CsCdIBr2 in P4/mmm
functional: PBEsol
computed band gap: 0.20 eV

diamond cubic Si, (110) surface, 17.4 Å film with H-terminated surfaces
functional: rev-vdW-DF2
computed band gap: 0.95 eV
measured: bulk Si (diamond cubic, Fd-3m): band gap = 1.1 eV

Ga3SeS2, 2D sheet
functional: HSE06@PBE
computed band gap: 2.98 eV

MoReS4 in C2/m
functional: r²SCAN+D3(BJ)
computed band gap: 0.00 eV

ZrSi2O6 in C222
functional: PBEsol
computed band gap: 5.06 eV

SbAsN2, 2D sheet
functional: HSE06
computed band gap: 2.74 eV

SnGeO4 in P21/c
functional: PBEsol
computed band gap: 0.97 eV

β-Si3N4
functional: LDA
computed band gap: 3.96 eV
measured: Si3N4 (amorphous): band gap = 5.0 eV (approximate value)